First-principles data

[r2SCAN] ordered ZnS0.4Te0.6 [#119]: static dielectric constant ε0 = 10
[r2SCAN+D3(BJ)] BeO2 [Pa-3]: static dielectric constant ε0 = 14
[PBEsol] WCdCa2O6 [#146]: static dielectric constant ε0 = 18
[PBEsol] ZnBe2Se3 [#9], biaxially strained by +2.4% in the (001) plane: static dielectric constant ε0 = 9
[PBEsol] KIF2 [#194]: static dielectric constant ε0 = 6
[PBEsol] layered perovskite Ta2SrK2O7, P = 3 GPa: static dielectric constant ε0 = 40
[PBEsol] Pb2SrBa3S8 [#5], lattice fixed to that of Ba3SrSn2S8: static dielectric constant ε0 = 13
[PBEsol] MgB2C2 [#58]: static dielectric constant ε0 = 13
[r2SCAN] scheelite-type VLuO4 [#88]: static dielectric constant ε0 = 16
[r2SCAN+D3(BJ)] CdCu2Cl4 [#111] (remark: doubtful): static dielectric constant ε0 = 8
[PBEsol] Sn2AlLiO6 [#146]: static dielectric constant ε0 = 12
[r2SCAN+D4] In2LiAsTe2 [#119] (remark: doubtful): static dielectric constant ε0 = 11
[r2SCAN] Lu2Se3 [#164]: static dielectric constant ε0 = 13
[r2SCAN] ZnSe [#160]: static dielectric constant ε0 = 9; vs measured: ZnSe (sphalerite, F-43m): static permittivity 9.12 (single crystal, free (constant stress))
[r2SCAN] LaSbO4 [C2/c], on the lattice of LaBiO4: static dielectric constant ε0 = 30
[PBEsol] Al2BaGe2O8 [#147]: static dielectric constant ε0 = 8
[r2SCAN] ordered In0.2Al0.8Sb [#44], +3% biaxial (001) strain at constant perpendicular cell length (remark: doubtful): static dielectric constant ε0 = 13
[r2SCAN] BiSrS2Cl [#12], lattice fixed to that of CaBiS2Cl: static dielectric constant ε0 = 20
[PBEsol] V2Ca2O7 [#2]: static dielectric constant ε0 = 14
[r2SCAN+D4] perovskite InBiO3 [#33]: static dielectric constant ε0 = 38; vs measured: InBiO3 (Pnma): static permittivity 45 (film, impedance analyser)
[r2SCAN] ScHfTaO6 [P42nm], +3% uniaxial strain along [100]: static dielectric constant ε0 = 32
[PBEsol] wurtzite-derived Zn2PN3, uniaxially strained by +1% along [100]: static dielectric constant ε0 = 11
[PBEsol] La3O4At [#123]: static dielectric constant ε0 = 18
[r2SCAN] hexagonal ZnTe [#186]: static dielectric constant ε0 = 10; vs measured: ZnTe (phase not stated): static permittivity 10.1 (low frequency)